[DFT-PBEsol] Zn2Cd4Se3Te3 (Cm): shear modulus (Hill average) = 17.05 GPa, Young's modulus (Hill average) = 45.79 GPa, highest zone-centre vibration of the computed cell = 208.5 cm⁻¹, energy of mixing from Cd2SeTe and Zn2SeTe in the P3m1 structure = 1.543 meV/atom
[rigid-ion Morse (force field)] MgSiO₃ (C2/m): shear modulus (Hill average) = 81.20 GPa, Young's modulus (Hill average) = 205.2 GPa, Poisson's ratio (Hill average) = 0.264, longitudinal speed of sound in a polycrystal = 8.778 km/s, transverse speed of sound in a polycrystal = 4.972 km/s, elastic Debye temperature = 760.3 K; vs experimental value: MgSiO3 (bridgmanite, Pnma): transverse speed of sound 6.69 km/s; MgSiO3 (enstatite, Pbca): Poisson's ratio 0.22; MgSiO3 (orthorhombic perovskite (Pbnm), Pnma): shear modulus 175 GPa (300 K, Brillouin light scattering); MgSiO3 (perovskite, Pnma): longitudinal speed of sound 10.94 km/s (298 K, isotropic average); MgSiO3 (phase not stated): Young's modulus 90 GPa (ceramic), Debye temperature 710 K